{"formula": "ordered Hf0.5Ti0.5FeH", "sg": "#38", "xc": "MACE-MPA-0 (machine-learned potential)", "remark": "without LO-TO splitting", "top zone-centre optical mode [cm^-1]": 1098}
{"formula": "RuCoNiSi6", "sg": "P3m1", "xc": "r2SCAN+rVV10", "volume per atom [Å^3/atom]": 13}
{"formula": "H2Mg2SiO5", "sg": "#44", "xc": "r2SCAN meta-GGA", "directional harmonic mean hole mass ⟨1/m_h*⟩⁻¹ [mₑ]": 6.689}
{"formula": "SnSi5Ge5C", "sg": "#6", "case": "[100] axis strained uniaxially by -1%", "xc": "GFN1-xTB (tight binding)", "calculated bandgap energy [eV]": 0.0}
{"formula": "SnGe2Se3", "sg": "#164", "case": "under biaxial strain of +3% in the (0001) plane", "xc": "DFT (PBEsol)", "lattice constant a [Å]": 4.140, "unit-cell parameter c [Å]": 9.615, "density [g cm⁻³]": 5.829, "mean NN distance [Å]": 2.857, "minimum first-shell distance around Sn [Å]": 2.966, "maximum distance from Sn to its first-shell neighbors [Å]": 2.966}
{"formula": "ordered Hf0.5Zr0.5SiO4", "sg": "#82", "case": "in the HfZrGe2O8 lattice", "xc": "DFT (PBEsol)", "mean NN distance [Å]": 1.769, "average nearest-neighbor distance at the 4-coordinate Si site [Å]": 1.686}
{"formula": "ilmenite-type ZnSiO3", "sg": "R-3", "case": "at 4.5 GPa", "experimental value": "ZnSiO3 (C2/c) at ambient pressure: volume 11.05 Å³/atom (diffraction)", "xc": "MACE-MPA-0 (machine-learned potential)", "volume per atom [Å^3/atom]": 9}
{"formula": "BiAsSe2", "sg": "#156", "xc": "PBE+D3(BJ)", "E_f [eV/atom]": -0.2}